With DFT-PBE, we obtain for wurtzite ZnSe (at 2 GPa) a harmonic mean of the directional hole effective masses of 0.277 m0. Experimentally, ZnSe (phase not stated) at ambient pressure has a hole mass of 0.6 m_e (300 K, zincblende and wurtzite not distinguished). Calculations on GeSi4C5 (I-4) (on the lattice of SnSi4C5) with DFT-PBEsol yield an average distance from each atom to its closest neighbor of 1.930 Å and a mean bond length between the Ge site and its 4 nearest neighbours of 2.011 Å. With DFT-PBEsol, we obtain for AlBN2 (P3m1) (-4.5% biaxial strain in the (0001) plane) a total energy per atom referenced to zero strain of 68.15 meV/atom and an average in-plane normal stress (+ tensile, − compressive) of -32.15 GPa. Calculations on K4CdP2 (R-3m) (+1% uniaxial strain along [0001]) with DFT (LDA) yield a computed energy gap of 0.8 eV. With DFT (r2SCAN), we obtain for Ni an elastic stiffness c12 of 174.1 GPa, an elastic stiffness c44 of 142.6 GPa, a largest local magnetic moment (spin contribution) of 0.737 μB, a polycrystalline Poisson's ratio ν (Hill average) of 0.292, a speed of sound (longitudinal, polycrystalline) of 6.235 km/s and a transverse acoustic velocity vT in polycrystalline form of 3.378 km/s. Experiment gives Ni (Fm-3m) a C12 of 150 GPa (10 MHz pulse-echo), a C44 of 124.2 GPa (single crystal, 298 K), an ordered moment of 0.6 μB (fcc, for Ni, 0 K, neutron diffraction), a Poisson's ratio of 0.31 (fcc, 298 K), a longitudinal speed of sound of 5480 m/s (polycrystal, unmagnetized) and a transverse speed of sound of 3 km/s (approximate). With MS2, we obtain for In2AlAs3 (Pm) a harmonic mean of the directional hole effective masses of 0.121 m0. Calculations on Mg4CdS5 (I-4m2) with DFT-PBEsol yield a mean atomic volume of 23 Å3/atom. With DFT (r2SCAN), we obtain for MgZnO2 (P-4m2) (-2.4% biaxial strain in the (110) plane, other dimensions held) a harmonic mean of the directional hole effective masses of 0.931 m0, a total energy per atom referenced to zero strain of 13.20 meV/atom and an average in-plane normal stress (+ tensile, − compressive) of -7.632 GPa. With mBJ, we obtain for GaAlO3 (Cm) a computed lowest direct band-gap energy E_dir of 5.431 eV. Experimentally, GaAlO3 (alloy, R-3c) has a band gap of 6.45 eV (film, XPS energy-loss onset). Calculations on CuBiC2O6 (R-3) with SevenNet-0 (machine-learned potential) yield an E_form of -1.2 eV/atom. Calculations on BaReH9 (P63/mmc) with HSE06@PBE yield a computed energy gap of 5.0 eV. With DFT (r2SCAN), we obtain for NiCu7 (C2/m) (+2.4% biaxial strain in the (001) plane, other dimensions held) a D(E) averaged from about 0.2 eV below to about 0.2 eV above EF of 0.364 states/eV per atom. Calculations on beta-MgCl2 with PBE+D3(BJ) (remark: without LO-TO splitting) yield a highest phonon wavenumber at q = 0 (without LO–TO splitting) of 349 cm^-1. Calculations on Ge2Sc2Te5 (P-3m1) with rVV10 yield a computed lowest direct band-gap energy E_dir of 0.846 eV. With DFT (LDA), we obtain for WMoSe2Te2 (P-6m2) (+1.5% biaxial strain in the (0001) plane, other dimensions held) (remark: doubtful: the gap is so narrow that the bands may be inverted) a harmonic mean of the directional hole effective masses of 0.505 m0. Calculations on VMo7N8 (P3m1) with optB88-vdW (remark: doubtful: it includes the strain energy of another functional's geometry) yield an E_form of -0.9 eV/atom.